Calculated properties

## tetragonal Nd₂CuO₄ (neodymium cuprate) (space group I4/mmm)
GGA-PBEsol results
mean atomic volume: 12.7 Å3/atom
measured: volume = 13.45 Å³/atom (20 K, diffraction)

## monoclinic Ge₃Si₄C₃ (space group Cm)
PET-OMAD-S (machine-learned potential) results
mean atomic volume: 14.2 Å3/atom

## tetragonal Pb₂Pt₂SSe₃ (space group P4mm)
PET-OMAD-S (machine-learned potential) results
mean atomic volume: 22.0 Å3/atom

## T′-lanthanum cuprate
GGA-PBEsol results
mean atomic volume: 14.0 Å3/atom
measured: La2CuO4 (Cmce): volume = 13.58 Å³/atom (diffraction)